Computed values

At the r²SCAN level, a (100)-oriented HfPd2Cu surface (I4/mmm, No. 139) (thickness t = 7.9 Å) shows a mean distance to the nearest neighbour of 2.726 Å, a distance between the film's outermost nuclei of 5.943 Å and a shortest distance between two atoms of 2.711 Å.
At the GGA-PBEsol level, Ag substituting for Cu in Ba2Cu2Cd2S5 (C2/m) (1 in 6) shows a computed widest gap near the Fermi level of 1.065 eV and a computed gap between filled and empty levels of 1.065 eV. Measurements on undoped Ba2Cu2Cd2S5 (C2/m) find a band gap of 2.21 eV (UV-vis diffuse reflectance).